DFT results

AgBiP2S6 [P-1] was studied in BEEF-vdW (remark: it relaxed far from the starting structure), where its formation energy from the elements equals -0.28 eV/atom. rock-salt magnesium monosulfide was studied in r2SCAN-L, where its a equals 5.172 angstrom. In the lab, it shows a = 5.2 Å (298 K, X-ray powder diffraction). triclinic KSbSe2 [P-1, no. 2] was studied in r2SCAN-L, where its a equals 6.510 angstrom, its cell parameter along the b axis equals 6.498 angstrom, its lattice constant c equals 12.505 angstrom, its lattice angle α equals 98.31 degrees, its beta equals 98.97 degrees and its unit-cell parameter γ equals 102.38 degrees. perovskite potassium trifluoromagnesate [Pm-3m, no. 221] was studied in hybrid DFT (HSE06), where its second-order elastic constant C33 equals 135 GPa, its second-order elastic constant C44 equals 48.2 GPa and its second-order elastic constant C66 equals 48.2 GPa. Measurements on KMgF3 (Pm-3m) find a C44 of 49.83 GPa. cubic platinum (Pt) [Fm-3m, no. 225] was studied in DFT (PBEsol), where its magnetic moment equals 0.00 Bohr magnetons per atom. Within r2SCANh, LiBa4Ta3O12 [P63mc] is found to have a theoretical min. direct gap of 4.55 eV. KEuSiS4 [P21] was studied in DFT (r2SCAN), where its formation energy from the elements equals -1.48 eV/atom. cubic cobaltosic oxide was studied in revPBE (remark: the highest polar mode's), where its long-wavelength transverse optical (TO) phonon frequency equals 571 1/cm. orthorhombic Cs2Se8Sn3Zn [P212121, no. 19] was studied in r2SCAN+rVV10, where its atomization energy per atom equals 3.32 eV/atom. spinel-type potassium cadmium cyanide was studied in MS2, where its theoretical energy gap equals 6.58 eV. cubic BaZrO3 [Pm-3m] was studied in DFT (r2SCAN), where its ε_s equals 52.7. In experiments on BaZrO3 (Pm-3m), the static permittivity is 43 (perovskite, 298 K). rock-salt CrN [Fm-3m] was studied in HSEsol, where its theoretical min. direct gap equals 1.77 eV. B2 MgAg [Pm-3m] was studied in BLYP, where its a equals 3.379 angstrom. When it is measured, a = 3.32 Å (B2). orthorhombic iridium disulphide (IrS2) [Pnma, no. 62] was studied in rev-vdW-DF2, where its atomic volume equals 16.9 Å3/atom. In experiments on it, the volume is 16.54 Å³/atom (diffraction). cubic aluminium antimonide (AlSb) [F-43m, no. 216] was studied in B3LYP (remark: of the electrons alone, at long wavelengths), where its RI equals 3.16 and its birefringence Δn equals 0.000. As measured, AlSb (F-43m) has a refractive index of 3.2 (cubic, at 5000 nm). Within hybrid DFT (HSE06), zircon-type lutetium(III) phosphate [I41/amd, no. 141] is found to have a formation energy from the elements of -3.14 eV/atom. Experimentally, it has a formation enthalpy of -1956 kJ/mol (powder, 298.15 K, oxide-melt solution calorimetry).